HgMg2Se3 (Cc, No. 9), (010) slab, 19.1 Å film / r2SCAN meta-GGA / E_vac − E_VBM: 6.3 eV
InAu12Mg3 (P4/mmm, No. 123), neutral Au vacancy (V_Au) (site 5 of 5), 32-atom cell, from the pure elements / vdW-DF2 (remark: doubtful: it includes the strain energy of another functional's geometry) / formation energy E_f: -0.5 eV
RhLiNa2Cl6 (R3, No. 146), neutral Rh antisite on the Na site (Rh_Na) (site 2 of 2), 30-atom cell, from the pure elements / DFT (PBEsol) (remark: doubtful) / formation energy E_f: 4.6 eV
γ-cuprous iodide (F-43m, No. 216), (110) slab, 8.4 Å film / HSE06 hybrid DFT / calculated minimum vertical band gap: 3.047 eV; vs measured: bulk CuI (F-43m): band gap 2.94 eV (300 K, direct)
SnIn2Pd4Ca (R-3m, No. 166), Ge on the Sn site (Ge_Sn), 14.3% Ge / DFT (PBEsol) / electronic density of states near the Fermi level (within about 0.4 eV): 0.338 states/eV per atom
NiPdMg2 (P4/mmm, No. 123), Co on the Ni site (Co_Ni), 12.5% Co / DFT-LDA / electronic density of states near the Fermi level (within about 0.4 eV): 0.413 states/eV per atom
Nb5Ta6 (C2/m, No. 12), (001) slab, 18.5 Å film / HSE06 hybrid DFT / calculated band gap E_g: 0.0 eV
RuCr4 (I4/m, No. 87), (100) slab, 12.8 Å film / HSE12s / electronic density of states near the Fermi level (within about 0.2 eV): 0.671 states/eV per atom
AuCa2Sr (P4mm, No. 99), (110) slab, 5.3 Å film / HSE12s+SOC / electronic density of states near the Fermi level (within about 0.2 eV): 0.747 states/eV per atom
InIr2W (P4/mmm, No. 123), (110) slab, 12.1 Å film / DFT (PBEsol) / calculated band gap E_g: 0.0 eV
CdZn4Se4Te (R3m), (11-20) surface, 4.1 Å film / HSE06 hybrid DFT / calculated band gap E_g: 3.2 eV
Mn2SSe2 (R-3m, No. 166), 2D sheet, 1 layer / DFT-LDA / work function: 5.3 eV
silver indium diselenide (R3m, No. 160), (11-20) slab, 8.6 Å film / vdW-DF-C09 / E_vac − E_VBM: 5.4 eV
SrCF (C2/m, No. 12), (010) slab, 6.1 Å film / r2SCAN meta-GGA / E_vac − E_VBM: 4.5 eV
IrRuMoO6 (P3m1, No. 156), (11-20) slab, 6.9 Å film / r2SCAN meta-GGA (remark: doubtful) / mean distance to the closest neighbouring atom: 2.024 Å / geometric slab thickness excluding atomic radii: 5.273 Å / min. internuclear distance: 1.979 Å
Ga2S2Te (I4_1md, No. 109), Sb on the Te site (Sb_Te), 1 in 8 / r2SCAN meta-GGA / substitutional energy: 1.3 eV
lithium aluminum selenide (Pna2_1, No. 33) / MGGAC / calculated minimum vertical band gap: 4.776 eV; vs measured: band gap 3.6 eV (powder, optical band gap)
MoWNb2Si8 (Cmm2, No. 35), neutral W antisite on the Si site (W_Si) (next to 1 Mo, 4 Nb and 5 Si), 36-atom cell / r2SCAN meta-GGA / electronic density of states near the Fermi level (within about 0.4 eV): 0.267 states/eV per atom
Fe2LaSi, film, in (11-20) orientation,, about 8 Å thick (on the ordered crystal's own axes) / HSE06 hybrid DFT / calculated band gap E_g: 0.0 eV
ScRbGeBr6 (P312, No. 149), Ti on the Sc site (Ti_Sc), 1 in 6 / DFT (PBEsol) / substitutional energy: 2.3 eV
In4Au3La (P4/mmm, No. 123), Cd on the Au site (Cd_Au) (5-fold site), 1 in 12 / DFT (PBEsol) / substitutional energy: 0.7 eV
SnZrS4 (C2/m, No. 12), 2D sheet, 2 layers / r2SCAN+D3(BJ) / energy of cleavage: 0.3 J m⁻²
tetragonal rutile vanadium dioxide, Si on the O site (Si_O), 6.25% Si / HSE06 hybrid DFT (remark: doubtful: the cell's symmetry or starting geometry may have kept it from a lower structure) / net magnetic moment of the simulation cell (spin only): 8 μ_B / maximum spin magnetic moment on a single atom: 1.449 μ_B
Al5Ga3As4Sb4 (R3m, No. 160), Si on the Sb site (Si_Sb) (site 4 of 4), 1 in 12 / SevenNet-0 (machine-learned potential) / substitutional energy: 0.7 eV